First-principles data

K2NiO2 [I4/mmm] ((001) in-plane biaxial strain of -3%) was studied in PET-OMat-S (machine-learned potential), where its lowest ω_opt(Γ) (< 0 if imaginary) equals 96.80 cm⁻¹. Within AM05, ordered Zr0.5Hf0.5O2 [P-4m2] ((001) in-plane biaxial strain of +2%) is found to have an atomic volume of 11 Å3/atom. WZ indium monophosphide was studied in GFN1-xTB (tight binding), where its Voigt–Reuss–Hill shear modulus equals 25.49 GPa, its E_VRH equals 67.94 GPa, its elastic stiffness c11 equals 103.3 GPa, its elastic stiffness c12 equals 51.99 GPa, its elastic stiffness c13 equals 43.19 GPa and its elastic stiffness c33 equals 126.6 GPa. As measured, InP (F-43m) has a Young's modulus of 89 GPa. As measured, InP (zincblende, F-43m) has a shear modulus of 36.5 GPa (isotropic polycrystal average). Within MACE-MPA-0 (machine-learned potential), Ti3WSi4 [Pmmm] (remark: without LO-TO splitting) is found to have a top zone-centre optical mode of 378 cm⁻¹. strontium titanium trioxide [P6_3/mmc] was studied in DFT-LDA, where its calculated band gap equals 1.8 eV. Measurements on SrTiO3 (Pm-3m) find a band gap of 3.2 eV (bulk). Within DFT (r2SCAN), TiBiCo2O6 [R3] is found to have a magnetic moment per atom of 0.0 μB/atom. Zr3Ge3N8 [R3] ((0001) in-plane biaxial strain of -1%) was studied in DFT (PBEsol), where its conduction-band effective mass equals 1.84 m₀. Within optB88-vdW, tungsten(VI) sulfide [Pm-3m] is found to have an atomic volume of 26 Å3/atom. 2H-SiC [P63mc] (started as wurtzite) was studied in PW91 (remark: doubtful: it includes the strain energy of another functional's geometry), where its energy relative to the P63mc (form 1) phase equals 3.61 meV per atom. Within DFT (PBE), Li12DyFe [Fm-3c] is found to have an a of 12.95 Å. ZrSnO4 [P-3m1] was studied in GW (G0W0 from PBE), where its calculated smallest valence-to-conduction band gap at the same k-point equals 3.699 eV. Within PBE0@PBE, HgZnS2 [P3m1] (at 2 GPa) is found to have a calculated band gap of 2.0 eV. cubic zirconium(IV) oxide [Fm-3m] was studied in DFT (PBE), where its ΔH_f equals -3.4 eV/atom. In experiments on ZrO2 (monoclinic, P21/c), the formation enthalpy is -261.5 kcal/mol (298 K). Ag2CoAl [Fm-3m] was studied in DFT-LDA (remark: doubtful), where its near-Fermi-level density of states (DOS, window half-width ≈ 0.2 eV) equals 0.832 states/eV per atom, its avg. Fermi velocity v_F equals 3.773 10⁵ m/s and its spin polarization near the Fermi level equals -36.88 %. Within DFT (r2SCAN), TaTiC2 [P4/mmm] is found to have a θ_D from the mean sound velocity of 714.2 K. ordered Ga0.8Al0.2P0.8As0.2 [R3m] was studied in PET-MAD-S 1.6 (machine-learned potential), where its ΔH_f equals -0.5 eV/atom. Within DFT-LDA, ordered Hf0.25Zr0.25Ti0.5Ge0.5Si1.5 [C2] is found to have a near-Fermi-level density of states (DOS, window half-width ≈ 0.4 eV) of 0.365 states/eV per atom. Within PET-OMat-S (machine-learned potential), Pt2PdNiSi4 [Pm] is found to have a lowest ω_opt(Γ) (< 0 if imaginary) of 60.77 cm⁻¹. ordered Ga0.4Al0.6As [C2] was studied in GFN1-xTB (tight binding), where its atomic volume equals 23 Å3/atom. BiGe2InTe5 [P3m1] was studied in HSEsol, where its calculated band gap equals 0.5 eV. Within DFT (r2SCAN), Rb3NbO8 [I-42m] is found to have a conduction-band effective mass of 2.31 m₀. Within DFT (PBE), Nb2ZrO6 [Immm] (-2.25% biaxial strain in the (001) plane, other dimensions held) is found to have a mean NN distance of 2.133 Å, a minimum first-shell distance around O of 2.126 Å and a distance from oxygen to the furthest atom in its first coordination sphere of 2.528 Å. Within MACE-MPA-0 (machine-learned potential), Pb3S2Te [I4/mmm] is found to have a ΔH_f of -0.5 eV/atom. Within SevenNet-l3i5 (machine-learned potential), BaTaPO2 [P4/mmm] (remark: without LO-TO splitting) is found to have a top zone-centre optical mode of 374 cm⁻¹. Within DFT (PBE), zinc-blende boron monoarsenide is found to have an a of 4.817 Å, a theoretical density of 5.096 g/cm3, a mean NN distance of 2.086 Å, a minimum first-shell distance around B of 2.086 Å and a distance from boron to the furthest atom in its first coordination sphere of 2.086 Å. Measurements on it find a = 4.777 Å (cubic, 298 K) and a density of 5.22 g/cm³ (zincblende, 300 K). Within DFT (PBEsol), WC-type NbN [P-6m2] (+2.4% biaxial strain in the (10-10) plane) is found to have an atomic volume of 11 Å3/atom. Experiment gives unstrained NbN (P-6m2) a volume of 10.44 Å³/atom (diffraction). FePtNi2 [Pmma] was studied in DFT (PBEsol), where its magnetic moment per atom equals 1.2 μB/atom. ordered Sn0.75Ge0.25O2 [Cmmm] (uniaxial strain ε = +2% along [010]) was studied in DFT (PBE), where its hole effective mass (harmonic mean over directions) equals 1.589 m₀. Li2TiWO6 [R3] was studied in MACE-MPA-0 (machine-learned potential), where its atomic volume equals 11 Å3/atom. Within PBE+D3, ordered In0.5Ga0.5P [P3m1] ((0001) in-plane biaxial strain of +0.8%) is found to have an elastic strain energy of 1.372 meV per atom and a mean in-plane normal stress in the tension-positive convention of 1.165 GPa. Within DFT (PBEsol), BaCuSnO4 [I4mm] is found to have a ΔH_f of -1.4 eV/atom. A sheet of GaS was studied in DFT (PBEsol), where its E_vac − E_CBM equals 3.9 eV.